First-principles data

At the LDA level, SnCa (Cmcm) shows a cell length a of 4.667 Å, a lattice constant b of 11.28 Å, a unit-cell parameter c of 4.274 Å, a crystal density of 4.686 g cm⁻³, a mean nearest-neighbour distance of 3.019 Å and a minimum distance between any two atoms of 2.875 Å. In the lab, it shows a = 4.81, b = 11.54, c = 4.35 Å (base-centered orthorhombic Cmcm, single crystal, single-crystal X-ray diffraction, on the paper's own axes).

At the GGA-PBE level, the (11-20) surface of CuInPI (R3m) (10.3 Å film) (remark: doubtful: it includes the strain energy of another functional's geometry) shows a γ_surf of 0.33 J/m^2.

At the GGA-PBEsol level, a (110)-oriented surface of rock-salt TaC (Fm3̄m) (t_film = 11.1 Å) shows a vacuum work function of 4.18 eV. Experiment gives TaC (Fm-3m) a work function of 3.8 eV.

At the r2SCAN+rVV10 level, SiGeO4 (F-43m) (remark: doubtful: it includes the strain energy of another functional's geometry) shows a mixing energy relative to SiO₂ and GeO₂ in the Fd3̄m structure of 6.597 meV per atom.

According to GGA-PBEsol, the (010) surface of orthorhombic PtSi (Pnma) (7.2 Å film) has a mean nearest-neighbour distance of 2.372 Å, a vertical distance between the film's topmost and bottommost nuclei of 5.363 Å and a minimum distance between any two atoms of 2.346 Å.

At the GGA-PBE level, a (100)-oriented surface of NbTiP₂ (Imm2) (t_film = 6.6 Å) shows a vacuum work function of 4.59 eV.

According to GGA-PBE, a (110)-oriented surface of ordered InP₀.₅As₀.₅ (I4̄2d) (t_film = 12.9 Å) has a conduction band minimum below the vacuum level of 4.28 eV.

According to GGA-PBEsol, a neutral S vacancy defect (site 4 of 4) in Sn₂Pb₅S₄Se₃ (C2) (relative to the pure elements, supercell of 28 atoms) has a ΔEf of 2.17 eV.

At the AM05 level, Ta substituting for Mo in wulfenite (PbMoO4) (I41/a) (1 in 4) shows a theoretical max. energy gap near EF of 2.316 eV and a theoretical HOMO-LUMO gap of 0.000 eV.

According to r²SCAN, Au substituting for Pt in Mo6PtAl (Pm-3) (1 in 4) has a near-Fermi-level density of states (DOS, window half-width ≈ 0.4 eV) of 0.619 states/eV per atom.

At the GGA-PBE level, the (110) surface of chalcopyrite ZnSnP2 (I-42d) (7.9 Å film) shows an ionization energy of 5.13 eV. As measured, ZnSnP2 (I-42d) has an ionisation energy of 5.2 eV.

At the GGA-PBE level, a (001)-oriented surface of monoclinic Cr₃Te₄ (t_film = 12.3 Å) shows a mean nearest-neighbour distance of 2.673 Å, a vertical distance between the film's topmost and bottommost nuclei of 11.47 Å and a minimum distance between any two atoms of 2.577 Å.

At the GGA-PBE level, a freestanding sheet of Bi₂Sb₂SeTe₅ (remark: doubtful) shows an ionization energy of 5.16 eV.

At the r²SCAN level, a sheet of Bi2SSeTe (R3m) (1 layer) (remark: doubtful) shows an ionization energy of 6.18 eV.

At the PET-OMAD-S+D3(BJ) (machine-learned potential) level, ordered Sc₀.₅In₀.₅N (P4/mmm) shows a bulk modulus B of 199 GPa.

At the HSE06@PBE level, Ta on the Mo site in a sheet of MoO₃ (25% Ta-doped) (remark: doubtful) shows a theoretical max. energy gap near EF of 1.895 eV.

According to HSE06@PBE, a freestanding sheet of As₂Se₃ (P2₁/c) (2-layer) has a conduction band minimum below the vacuum level of 3.74 eV.

According to GGA-PBEsol, Ga on the Si site (next to 1 Ge, 4 Si and 5 W) in W₃Ge₂Si₄ (C2/m) (25% Ga-doped) has a cell length a of 12.22 Å, a lattice constant b of 4.583 Å, a unit-cell parameter c of 4.640 Å, an average bond length at the dopant site (10 nearest neighbors) of 2.670 Å and a ΔV/V (per-atom volumes) of 1.847 %.

According to GFN1-xTB (tight binding), a neutral Si vacancy defect (site 6 of 6) in GeC₃Si₆ (Cm) (30-atom simulation cell) has a near-Fermi-level density of states (DOS, window half-width ≈ 0.4 eV) of 0.221 states/eV per atom.

According to GGA-PBEsol, a (010)-oriented surface of Ta₂O₅ (Cmmm) (t_film = 13.0 Å) has a conduction band minimum below the vacuum level of 4.78 eV. Measurements on Ta2O5 (phase not stated) find an electron affinity of 3.3 eV.

According to r²SCAN, a (100)-oriented surface of GaIn₄P₂As₃ (Imm2) (t_film = 8.5 Å) has a theoretical bandgap energy of 1.20 eV.

At the GGA-PBEsol level, a (110)-oriented surface of hieratite (K₂SiF₆) (t_film = 8.6 Å) shows an ionization energy of 8.31 eV.

According to r2SCAN+rVV10, a freestanding sheet of MoSeTe (Pnma) (3-layer) (remark: doubtful) has a near-Fermi-level density of states (DOS, window half-width ≈ 0.2 eV) of 0.191 states/eV per atom.

At the GGA-PBEsol level, a (100)-oriented surface of MnCsP (P4/nmm) (t_film = 3.8 Å) shows a mean nearest-neighbour distance of 2.595 Å, a vertical distance between the film's topmost and bottommost nuclei of 2.363 Å and a minimum distance between any two atoms of 2.203 Å.

According to PET-OMat-S (machine-learned potential), P substituting for S (next to 3 Hg and 1 Zn) in HgZn5S3Se3 (P3m1) (1 in 9) has a substitution energy of 1.29 eV.

According to SevenNet-0 (machine-learned potential), a (100)-oriented surface of ordered NbAs₀.₅P₀.₅ (Imm2) (t_film = 5.0 Å) has a γ_surf of 1.94 J/m^2.

According to HSE, AlPO₄ (P2₁) has a theoretical direct gap Eg,dir of 7.152 eV.

At the GGA-PBEsol level, Li on the Ag site in rock-salt AgCl (Fm3̄m) (1/16 substitution) shows a cell length a of 5.430 Å, an average bond length at the dopant site (6 nearest neighbors) of 2.640 Å and a ΔV/V (per-atom volumes) of -0.779 %.

According to GGA-PBE, Mo₃PtTe₄Se₄ (Pm) has a theoretical bandgap energy of 0.00 eV.

At the LDA level, SnPbO₂ (R3m) shows a theoretical bandgap energy of 1.28 eV.

According to GGA-PBEsol, ordered Zr₀.₄Ti₀.₆ (Cm) has a cell length a of 10.97 Å, a lattice constant b of 3.043 Å and a unit-cell parameter c of 11.43 Å.

According to GFN1-xTB (tight binding), ordered Sn₀.₂₅Ge₀.₁₂₅Si₀.₆₂₅ (P1) has a highest Gamma-point phonon wavenumber of the calculated cell of 493.8 cm-1 and a mixing energy relative to Sn₃Si₅ and Ge₃Si₅ in the Cm structure of -58.75 meV per atom.